{"compound": "Sn4Pb2SiC", "space_group": "I-4", "method": "SevenNet-l3i5 (machine-learned potential)", "Θ_D (elastic) [K]": 116.8}
{"compound": "intermetallic YNiZn4", "space_group": "R3m", "method": "r²SCAN", "E_f [eV per atom]": -0.26}
{"compound": "potassium gold fluoride KAuF6", "space_group": "R-3", "system": "on the lattice of RbAuF6", "method": "r2SCAN+D3(BJ)-ATM", "wavenumber of the lowest-lying optical phonon at the Brillouin zone centre (negative if imaginary) [1/cm]": 71.31, "orientationally averaged electronic relative permittivity ε_r,∞": 2.398, "directionally averaged long-wavelength refractive index": 1.549, "optical birefringence (extraordinary minus ordinary)": 0.037}
{"compound": "potassium indium hydride KInH2", "space_group": "Cmcm", "method": "PBEsol0", "calculated bandgap [eV]": 2.37}
{"compound": "NaCa2PO", "space_group": "P4/mmm", "method": "GGA-PBEsol", "remark": "without LO-TO splitting", "highest phonon wavenumber at q = 0 (without LO–TO splitting) [1/cm]": 491}
{"compound": "PbSnSSe", "space_group": "R3m", "system": "-1% biaxial strain in the (0001) plane", "method": "SevenNet-0 (machine-learned potential)", "strain energy [meV atom⁻¹]": 0.719, "mean in-plane stress (negative in compression) [GPa]": -0.415}
{"compound": "VSeTe", "space_group": "P3m1", "method": "r2SCAN+rVV10", "atomic volume [Å3/atom]": 23.4}
{"compound": "Ga5P2AsSb2", "space_group": "I-4m2", "method": "GGA-PBEsol", "wavenumber of the lowest-lying optical phonon at the Brillouin zone centre (negative if imaginary) [1/cm]": 43.28}
{"compound": "Pt2SiGe2", "space_group": "Cm", "method": "HSE", "atomic volume [Å3/atom]": 18.3}
{"compound": "intermetallic Ca2AuIn3", "space_group": "Cm", "method": "HSEsol+SOC", "calculated bandgap [eV]": 0.00}
{"compound": "SiSn", "space_group": "P-6m2", "method": "HSE", "atomic volume [Å3/atom]": 27.0}
{"compound": "delafossite AgAlO2", "space_group": "R-3m", "method": "PBEsol+D3", "atomic volume [Å3/atom]": 10.9, "experiment": "AgAlO2 (P63/mmc): volume = 11.09 Å³/atom (diffraction)"}
{"compound": "cesium silver lead fluoride CsAgPbF6", "space_group": "P312", "method": "GGA-PBEsol", "Voigt–Reuss–Hill shear modulus [GPa]": 5.71, "E_Hill [GPa]": 15.65, "single-crystal elastic constant C11 [GPa]": 34.46, "single-crystal elastic constant C12 [GPa]": 25.95, "single-crystal elastic constant C13 [GPa]": 14.14}
{"compound": "RbAsS2", "space_group": "Cc", "system": "-1% biaxial strain in the (010) plane", "method": "SCAN+rVV10", "strain energy [meV atom⁻¹]": 1.137, "mean in-plane stress (negative in compression) [GPa]": -0.520}
{"compound": "KNa2BP2", "space_group": "I4/mmm", "method": "PET-OMat-S (machine-learned potential)", "wavenumber of the lowest-lying optical phonon at the Brillouin zone centre (negative if imaginary) [1/cm]": 50.48}
{"compound": "intermetallic Sr4ZnCdBi4", "space_group": "Cm", "system": "+1.2% biaxial strain in the (001) plane", "method": "r²SCAN", "remark": "without LO-TO splitting", "highest phonon wavenumber at q = 0 (without LO–TO splitting) [1/cm]": 149}
{"compound": "SrCaNI", "space_group": "P-3m1", "method": "DFT-LDA", "E_f [eV per atom]": -1.72}
{"compound": "HfV3S6", "space_group": "R-3", "method": "r²SCAN", "directional harmonic mean hole mass ⟨1/m_h*⟩⁻¹ [m_e]": 2.309, "maximum zone-centre phonon frequency ω_max of the modelled cell [1/cm]": 425.6}
{"compound": "barium molybdenum oxide BaMoO4", "space_group": "Cmcm", "method": "DFT-LDA", "electron band mass [m_e]": 1.30}
{"compound": "titanium ruthenium germanide TiRu2Ge", "space_group": "Fm-3m", "method": "r²SCAN", "remark": "doubtful: the gap is so narrow that the bands may be crossed or inverted", "calculated bandgap [eV]": 0.07}
{"compound": "SrPb2O2I2", "space_group": "C2/m", "method": "DFT-LDA", "electron band mass [m_e]": 0.45}
{"compound": "indium aluminum arsenide In4AlAs5", "space_group": "Imm2", "method": "r²SCAN", "wavenumber of the lowest-lying optical phonon at the Brillouin zone centre (negative if imaginary) [1/cm]": 47.46, "average κ_L at room temperature [W/(m K)]": 14.40, "κ_l,avg (300 K, no isotope scattering) [W/(m K)]": 14.42}
{"compound": "intermetallic TiRuPtCu", "space_group": "Pmmm", "method": "r²SCAN", "atomic volume [Å3/atom]": 13.8}
{"compound": "LaPdAs", "space_group": "Pnma", "system": "on the lattice of YPdAs", "method": "r²SCAN", "mean nearest-neighbor separation [Å]": 2.686, "La-site bond length averaged over the 11 nearest neighbours [Å]": 3.079}